C3H9ClN2O2 (P21): calculated and measured properties

### Volume
| source | value | notes |
|---|---|---|
| expt. | 9.47 Å³/atom | 293 K, diffraction |
| r²SCAN+rVV10 | 9.03 Å³/atom | calculated |